First-principles data

In the lab, Pb0.5Sn0.5Te (alloy, Fm-3m) shows a thermal conductivity of 0.77 W/(m K) (295 K, less the electrons' part). r2SCAN+rVV10 gives PbSnTe2 [R-3m] (at 300 K) a phononic part of the thermal conductivity for heat flow along the crystallographic a axis of 1.1 W/mK, a lattice thermal conductivity κl in the b direction of 1.1 W/mK and a κph ∥ c of 1.1 W/mK.
r2SCAN+U predicts that Ni2PdO4 [Cmmm] (at 600 K) has a phononic part of the thermal conductivity for heat flow along the crystallographic a axis of 5.6 W/mK, a lattice thermal conductivity κl in the b direction of 5.3 W/mK and a κph ∥ c of 13 W/mK.
r2SCAN+U gives MoO(PO4) [Cc] (at 600 K) a phonon thermal conductivity (κph) of 2.5 W/mK, a κ_lat without phonon-isotope scattering of 2.5 W/mK, a phonon thermal conductivity for a grain size of 100 nm of 2.2 W/mK, a lattice thermal diffusivity of 0.87 mm²/s, a CV of 2.89 MJ/(m³ K) and a heat-capacity-weighted relative anharmonic linewidth (% of phonon frequency) of 3.8.
r2SCAN+U predicts that the chromium niobium oxide CrNbO4 [I41md] (at 600 K) has a phononic part of the thermal conductivity for heat flow along the crystallographic a axis of 4.4 W/mK, a lattice thermal conductivity κl in the b direction of 4.4 W/mK and a κph ∥ c of 5.2 W/mK.